Cs2PtC2 in P-3m1 was studied in HSE06@PBE, where its calculated band gap equals 2.0 eV. Within HSE06@PBE, CdHgS2 in P-4m2 (+2.25% shear strain between [110] and [001]) is found to have a calculated band gap of 1.2 eV. Within PBE, orthorhombic LaPt2GeSn in Pmm2 (uniaxial strain ε = +3% along [001]) is found to have a calculated band gap of 0.0 eV. monoclinic CdZnV2O7 in C2 was studied in LDA, where its calculated band gap equals 2.2 eV. monoclinic YTaO4 in P21 (biaxial ε∥ = -1%, (001) plane) was studied in revPBE, where its calculated band gap equals 3.2 eV. In experiments on YTaO4 (P2/c), the optical gap is 5.1 eV (at an unstated temperature, from absorption and luminescence, on a powder). trigonal GaIn2N2As in P3m1 was studied in LDA, where its calculated band gap equals 0.0 eV. Within HSE06, GaAl3P2As2 in P3m1 is found to have a calculated band gap of 2.1 eV. HfZr2Ti2N5 in R-3m (+2% uniaxial strain along [0001], other dimensions held) was studied in PBEsol, where its calculated band gap equals 0.0 eV.